First-principles data

orthorhombic ordered Cd0.125Zn0.875InAlO4 (Fmm2) | r²SCANh | mean atomic volume: 11.5 Å^3/atom
orthorhombic Co3Y3Si7 (Amm2) | r²SCAN | mean atomic volume: 15.8 Å^3/atom
tetragonal Ga4Pt4K (I422) | r²SCAN | mean atomic volume: 19.9 Å^3/atom
Mg17GaAl11H (P1), no spin | r²SCAN | mean atomic volume: 19.1 Å^3/atom
orthorhombic AlPdEr (Pnma) | r²SCAN | mean atomic volume: 19.2 Å^3/atom
monoclinic TaHf5C4 (C2/m) | r²SCAN | mean atomic volume: 14.4 Å^3/atom
MgLi6Cl8 Suzuki phase | r²SCAN+rVV10 | mean atomic volume: 17.6 Å^3/atom
orthorhombic TcVZr (Imma) | r²SCAN | mean atomic volume: 16.7 Å^3/atom
tetragonal TaHf3C4 (P4/mmm) | r²SCAN | mean atomic volume: 12.1 Å^3/atom
cubic Ga8As7N (F-43m) | r²SCAN+rVV10 | mean atomic volume: 20.9 Å^3/atom
orthorhombic Pd3Cs2Te4 (Fmmm) | r²SCAN+rVV10 | mean atomic volume: 32.7 Å^3/atom
Zr3Te (I-4) | r²SCAN | mean atomic volume: 23.0 Å^3/atom
ZrTi2O (P1), no spin | r²SCAN | mean atomic volume: 15.1 Å^3/atom; vs experimental value: ZrTi2O (Cmmm): volume 15.04 Å³/atom (diffraction)
V8C7 (P4332) | DFT-LDA | mean atomic volume: 9.1 Å^3/atom
monoclinic Ga12Zr36O12N (Pm), spin-restricted | r²SCAN | mean atomic volume: 16.8 Å^3/atom
Ag8Zn4Sc3MoF28 (Pm) | r²SCAN | mean atomic volume: 13.9 Å^3/atom
CuAl3P2Se2 (P-4m2) | HSE | mean atomic volume: 21.2 Å^3/atom
DyCuOSe (P4/nmm) | HSE | mean atomic volume: 16.4 Å^3/atom
tetragonal SnRbTe2 (I4/mcm) | r²SCAN | mean atomic volume: 37.6 Å^3/atom
Pd2S3 (Pmmn) | optB86b-vdW | mean atomic volume: 21.2 Å^3/atom
Ti5MoN6 (C2/m) | r²SCAN | mean atomic volume: 9.6 Å^3/atom
tetragonal In2CuAsTe2 (I-4m2) | r²SCAN+rVV10 | mean atomic volume: 29.3 Å^3/atom
monoclinic Ga31FeSb24As8 (Cm) | r²SCAN+rVV10 | mean atomic volume: 26.8 Å^3/atom
cubic CdNi27Si26 (Pm-3m) | r²SCAN | mean atomic volume: 11.1 Å^3/atom
Mg4NiPb (Immm) | r²SCAN | mean atomic volume: 20.9 Å^3/atom
monoclinic AlAsSe3 (P21) | r²SCAN+rVV10 | mean atomic volume: 25.5 Å^3/atom
luzonite-type In0.25Ga0.75N | HSE | mean atomic volume: 12.3 Å^3/atom
trigonal ordered Rb0.5K1.5SeO3 (P-3) | r²SCAN+rVV10 | mean atomic volume: 19.3 Å^3/atom
monoclinic Bi2Ba3Se6 (C2/m) | r²SCAN+rVV10 | mean atomic volume: 32.4 Å^3/atom
monoclinic Ti2Tl2O5 (C2/m) | r²SCAN | mean atomic volume: 16.2 Å^3/atom
rhombohedral molybdenum(III) fluoride (R-3c) | r²SCAN | mean atomic volume: 14.2 Å^3/atom; vs experimental value: volume 14.10 Å³/atom (diffraction)
Mn3N (P6322) | r²SCAN | mean atomic volume: 11.8 Å^3/atom